With GGA-PBEsol, we obtain for ordered Hg0.25Zn0.75S0.5Se0.5 (P3m1) (remark: doubtful) a static dielectric constant of 12.0.
Calculations on Ga2Al2BAs5 (R3m) with GGA-PBEsol (remark: without LO-TO splitting) yield a highest zone-center phonon frequency of 632 cm-1.
Calculations on AlGaTe2 (Cm) with r2SCAN+D3(BJ) yield a lattice constant a of 17.80 Å, a lattice constant b of 4.093 Å, a lattice constant c of 10.64 Å, a density of 4.711 g/cm³, a mean distance to the nearest neighbour of 2.561 Å and a β of the conventional cell of 106.2 °.
Calculations on ScInAlN3 (P3m1) (at a pressure of 4 GPa) with HSE06 yield a calculated band gap of 2.88 eV.
With r²SCAN, we obtain for alpha-MgH2 (P42/mnm) (at 1.5 GPa) a bulk modulus of 59 GPa. When MgH2 (P42/mnm) at ambient pressure is measured, the bulk modulus is 43 GPa (give or take 2, at room temperature).
With r²SCAN, we obtain for PNbO4 (I41/a) a volume of 9.7 Å³/atom.
Calculations on hexagonal close-packed nickel with LDA yield a volume of 10.1 Å³/atom. When Ni (Fm-3m) is measured, the volume is 10.94 Å³/atom (293 K, diffraction).
Calculations on Cd5HgS4Te2 (P1) with HSE06 yield a volume of 28.5 Å³/atom.
With GGA-PBEsol, we obtain for YNbP2 (R-3m) an elastic Debye temperature of 471.4 K.
With HSE06, we obtain for PdSb2 (Pnnm) (+2.4% uniaxial strain along [010], other dimensions held) (remark: without LO-TO splitting) a highest zone-center phonon frequency of 194 cm-1.
Calculations on ordered Zn0.75Hg0.25S0.25Se0.25Te0.5 (Cm) with PET-OMAD-S (machine-learned potential) yield a formation energy of -0.43 eV/atom.
Calculations on D022 TaAl3 (I4/mmm) (+2.25% shear strain between [100] and [001]) with r²SCAN yield a lowest optical phonon at the zone centre (negative if imaginary) of 164.9 cm⁻¹.
With GGA-PBEsol, we obtain for SrMg2Zr2O7 (Imm2) (keeping the SrMg2Ti2O7 lattice) (remark: without LO-TO splitting) a highest zone-center phonon frequency of 903 cm-1.
With GFN1-xTB (tight binding), we obtain for ordered In0.5Ga0.5P (P3m1) (-0.75% [1-100] uniaxial strain) an energy relative to the unstrained cell of 0.393 meV/atom and a uniaxial stress, positive in tension of -0.671 GPa.
Calculations on ordered Hg0.8Zn0.2S0.8Se0.2 (R3m) with HSE06 yield a calculated band gap of 0.67 eV.
Calculations on CdBr2 (P3m1) with DD-RSH-CAM yield a calculated smallest direct gap of 5.325 eV. Measurements on CdBr2 (R-3m) find a band gap of 4.47 eV.
Calculations on In4PAsSb2 (R3m) with LDA yield a volume of 29.9 Å³/atom.
Calculations on ordered Sc0.5Al0.5N (P4/mmm) (+1.6% (001) biaxial strain, out-of-plane dimension fixed) with N12 yield a lowest optical phonon at the zone centre (negative if imaginary) of 119.8 cm⁻¹.
Calculations on Cd7S3SeTe3 (R3m) with GGA-PBEsol yield a volume of 29.0 Å³/atom.
Calculations on ordered BCl0.5Br2.5 (Pm) (at a pressure of 2 GPa) with rVV10 yield a calculated smallest direct gap of 3.452 eV.
Calculations on HgCd5S2Te4 (P3m1) with HSE06 yield a calculated smallest direct gap of 0.776 eV.
With PET-OMAD-S (machine-learned potential), we obtain for SrGe4Se2S3 (Immm) a formation energy of -0.57 eV/atom.
With PBEsol+DMFT, we obtain for NbRh2Sn (I4/mmm) a largest lasting moment of a d shell in the paramagnet of 0.200 μB, a largest instantaneous moment of a d shell of 1.710 μB and a mass enhancement of the quasiparticles of 1.185.
Calculations on ordered MgS0.2Se0.8 (Immm) with r²SCAN yield a hole mass (harmonic mean over directions) of 0.599 m_e, a shear modulus (Hill average) of 48.72 GPa, a Young's modulus (Hill average) of 118.5 GPa, a Poisson's ratio (Hill average) of 0.216 and a longitudinal speed of sound in a polycrystal of 5.844 km/s.
With SevenNet-0 (machine-learned potential), we obtain for BaYbB2O6 (R-3) (remark: without LO-TO splitting) a highest zone-center phonon frequency of 1134 cm-1.
With r2SCAN+rVV10, we obtain for Ga5PAs4 (I-4) a calculated band gap of 1.20 eV. As measured, GaP0.2As0.8 (alloy, F-43m) has a band gap of 1.67 eV (polycrystal, 1e+17 carriers per cm³, 300 K, direct, electroreflectance).
Calculations on SrMg2AsSb (P3m1) (on the lattice of CaMg2AsSb) with evGW0@r2SCAN yield a calculated band gap of 1.83 eV.
With MACE-MPA-0 (machine-learned potential), we obtain for LuAsTe (P4/nmm) (remark: without LO-TO splitting) a highest zone-center phonon frequency of 143 cm-1.
With r2SCAN+rVV10, we obtain for beta-beryllium monoxide a calculated band gap of 7.98 eV. In the lab, BeO (adamantine) shows a band gap of 10.5 eV (300 K).
Calculations on ordered Sn0.125Ge0.875 (R3) with r²SCAN (remark: metallic, and in good metals electrons carry most of the heat; the lattice part leaves out scattering by electrons, so may be too high) yield a lowest optical phonon at the zone centre (negative if imaginary) of 71.43 cm⁻¹, a mean lattice thermal conductivity at 300 K of 5.495 W/(m K), a lattice thermal conductivity across the c axis at 300 K of 5.815 W/(m K), a lattice thermal conductivity along the c axis at 300 K of 4.854 W/(m K) and a mean lattice thermal conductivity at 300 K with a single isotope of each element of 5.684 W/(m K). Measurements on Sn0.125Ge0.875 (alloy, Fd-3m) find a thermal conductivity of 5.2 W/(m K) (film, 700 nm, 295 K, Raman thermometry).
With GGA-PBEsol, we obtain for Cs2CdZrO4 (I-4) (remark: without LO-TO splitting) a highest zone-center phonon frequency of 732 cm-1.
Calculations on TaAs2 (P6422) with OFR2 yield a volume of 16.6 Å³/atom.